Fe7Co3 in P3m1 / MEAM (force field) / elastic constant C44 53.13 GPa / Poisson's ratio (Hill average) 0.358 / longitudinal speed of sound in a polycrystal 5.716 km/s / transverse speed of sound in a polycrystal 2.684 km/s / elastic Debye temperature 397.9 K
Ba3GaO in Pm-3m / SCAN / density of states within about 0.2 eV of the Fermi level 0.929 states/eV per atom
Fe2N in P-3m1 / HSE06 / calculated band gap 0.00 eV
Rb2MgH4 in I4/mmm / PBEsol / shear modulus (Hill average) 15.35 GPa / Young's modulus (Hill average) 37.04 GPa / elastic constant C11 45.54 GPa / elastic constant C12 13.68 GPa / elastic constant C13 9.27 GPa
C28H24N2O4S4 in P-1 / r2SCAN+D3(BJ) / lattice constant a 4.727 Å / lattice constant b 11.03 Å / lattice constant c 12.61 Å / density 1.546 g/cm³ / mean distance to the nearest neighbour 1.202 Å / shortest distance from C to its first shell of neighbours 1.079 Å
Pb4SnSe2Te3 in R-3m, +0.75% biaxial strain in the (0001) plane / HSE06 / calculated smallest direct gap 0.780 eV / energy relative to the unstrained cell 0.772 meV/atom / mean in-plane stress, positive in tension 0.516 GPa
MnTiBr6 in R-3 / r2SCAN / largest spin moment on one atom 4.468 μB
TaS2 in R-3m, external pressure of 2 GPa / rev-vdW-DF2 / volume 18.8 Å³/atom; vs measured: TaS2 (Fmm2) at ambient pressure: volume 35.06 Å³/atom (diffraction)
Be2Cd3Se2Te3 in R3m / SCAN / mean electron effective mass 0.13 m_e
Sr2Ag4Si3 in I-4m2 / OFR2 (remark: doubtful) / density of states within about 0.2 eV of the Fermi level 0.306 states/eV per atom
HfZr2S3Se3 in R3 / rev-vdW-DF2 / mean electron effective mass 0.54 m_e
TaCo2Al in Fm-3m, +1% biaxial strain in the (001) plane / PBEsol+SOC (remark: doubtful: the smearing may have much effect on the result) / net magnetic moment 0.48 μB/atom; vs measured: unstrained TaCo2Al (L2_1, Fm-3m): saturation moment per atom 0.375 μB
C14H14N4O4 in P-1, ε_biax = -1.5% in the (001) plane / HSE06+D3(BJ) (remark: doubtful) / mean electron effective mass 3.55 m_e
MoTi4N5 in I4/mmm / SCAN / density of states within about 0.2 eV of the Fermi level 0.423 states/eV per atom
PICl6 in P-42_1m / HSE06+D3 / calculated smallest direct gap 3.456 eV
Ti3Nb2V2N7 in R3m, biaxially strained by +2.25% in the (0001) plane, cell otherwise fixed / r2SCAN / density of states within about 0.4 eV of the Fermi level 0.619 states/eV per atom / mean in-plane stress, positive in tension 13.72 GPa
C2Cl4N3Bi in Cmcm / r2SCAN+D3(BJ) / density 3.397 g/cm³ / mean distance to the nearest neighbour 1.719 Å / lattice constant a 7.781 Å / lattice constant b 13.50 Å / lattice constant c 7.761 Å / mean distance from the Bi site to its 2 nearest neighbours 2.272 Å
delta-MoN in P63mc, at 5 GPa / LDA (VWN) / density of states within about 0.4 eV of the Fermi level 0.393 states/eV per atom
Mg4Zn3CdS8 in C2 / TM / mean electron effective mass 0.23 m_e
BaRhIrSn2 in I-4m2, ε_biax = +1.2% in the (100) plane / LDA / density of states within about 0.2 eV of the Fermi level 0.442 states/eV per atom
Cu2CdGeTe4 in I-4 / MACE-MPA-0+D3(BJ) (machine-learned potential) (remark: without LO-TO splitting) / highest zone-center phonon frequency 193 cm-1
C7H12Cl6N6O6 in C2, external pressure of 2 GPa / HSE06+D3(BJ) (remark: without LO-TO splitting) / highest zone-center phonon frequency 3820 cm-1
CaZnCdSeO6 in R3 / PBEsol / lowest optical phonon at the zone centre (negative if imaginary) 72.00 cm⁻¹ / reflectance at 589 nm 16.33 % / refractive index at 589 nm 2.356 / extinction coefficient at 589 nm 0.016 / refractive index at 193 nm 2.326 / extinction coefficient at 193 nm 0.653
PbTiAs2O8 in C2/m, +3% biaxial strain in the (010) plane / SevenNet-l3i5 (machine-learned potential) / energy relative to the unstrained cell 7.219 meV/atom / mean in-plane stress, positive in tension 2.530 GPa
Ag2CdSiSe2Te2 in Pc / HSE06 / calculated band gap 1.03 eV
CuAl2O4 spinel / CHGNet 0.3.0 (machine-learned potential) / volume 9.7 Å³/atom; vs measured: volume 9.33 Å³/atom (diffraction)
MgIn2AlSn2 in Ibam / r2SCAN / volume 25.1 Å³/atom
Y3ScGa2Se6 in Cm, ε_biax = -0.8% in the (100) plane / HISS / volume 24.1 Å³/atom
NbMoS2Se2 in R3m / r2SCAN+D3(BJ) / formation energy -1.00 eV/atom
TiMo4Al in C2/m, -0.75% strain applied along the [001] axis / r2SCAN / lattice constant a 9.843 Å / lattice constant b 3.178 Å / lattice constant c 6.270 Å / density 8.150 g/cm³ / mean distance to the nearest neighbour 2.652 Å / shortest distance from Mo to its first shell of neighbours 2.611 Å
Ru6CuRhAl16 in C2/m, ε_biax = +2% in the (001) plane / PBEsol / density of states within about 0.4 eV of the Fermi level 0.281 states/eV per atom / energy relative to the unstrained cell 7.994 meV/atom / mean in-plane stress, positive in tension 4.602 GPa
BaBiCuS3 in Cmcm / r2SCAN / formation energy -1.10 eV/atom